First-principles data

compound & space group & system & experiment & functional & result \\
\hline
TiMoTe4 & P-6m2 & - & - & rVV10 & volume 27.6 Å³ per atom \\
monoclinic TiIrPd$_{2}$Si$_{4}$ & Pm & +2% biaxial strain in the (001) plane & - & PBE & calculated band gap 0.00 eV \\
zinc-blende GaP & F-43m & - & smallest direct gap = 2.78 eV (298 K, at zone centre) & PBEsol & calculated smallest direct gap 1.820 eV \\
cubic perovskite SrSnO$_{3}$ & - & - & SrSnO3 (Pnma): volume = 13.07 Å³/atom (diffraction) & PBEsol & volume 13.4 Å³ per atom \\
orthorhombic ordered TiSi$_{0.5}$Ge$_{0.5}$ & Pmmm & +2% biaxial strain in the (001) plane & - & PET-OMat-S (machine-learned potential) & volume 15.6 Å³ per atom \\
hexagonal Fe$_{3}$TlTe$_{3}$ & P6$_{3}$/m & +2.4% uniaxial strain along [0001] & unstrained Fe3TlTe3 (P63/m): volume = 22.84 Å³/atom (diffraction) & PBE & volume 23.8 Å³ per atom \\
orthorhombic SiO$_{2}$ & Pna2$_{1}$ & +3.6% uniaxial strain along [010] & unstrained SiO2 (phase not stated): band gap = 9.0 eV (300 K) & PBEsol & calculated band gap 5.59 eV \\
hexagonal NiPt & P$\bar{6}$m2 & - & - & PBEsol & Drude plasma energy (along c) 4.995 eV; resistivity times mean free path, ρλ (mean over directions) 5.692 10⁻¹⁶ Ω m²; resistivity times mean free path, ρλ (in the basal plane) 5.437 10⁻¹⁶ Ω m²; resistivity times mean free path, ρλ (along c) 6.279 10⁻¹⁶ Ω m² \\
rhombohedral KO$_{3}$I & R3m & - & KO3I (P1): optical gap = 4.02 eV (single crystal, 298 K, optical absorption edge) & PBEsol & calculated band gap 2.51 eV \\
tetragonal HfCoNiSi$_{2}$ & I$\bar{4}$m2 & -2.4% biaxial strain in the (001) plane & - & r²SCAN & volume 12.8 Å³ per atom \\
tetragonal SrPbTi$_{2}$O$_{6}$ & P4/mmm & +2% biaxial strain in the (001) plane & - & r2SCAN+rVV10 & calculated smallest direct gap 2.322 eV \\
orthorhombic InBi & Pmmn & - & - & PBEsol & lattice constant a 5.549 Å; lattice constant b 6.201 Å; lattice constant c 3.371 Å; density 9.271 g/cm³; mean distance to the nearest neighbour 3.101 Å; shortest distance from In to its first shell of neighbours 3.101 Å \\